Computed values

[MS2] hexagonal copper gallium sulfide (CuGaS2) in P6_3/mmc: volume per atom = 19.3 Å³ per atom; vs experimental value: CuGaS2 (I-42d): volume = 18.75 Å³/atom (diffraction)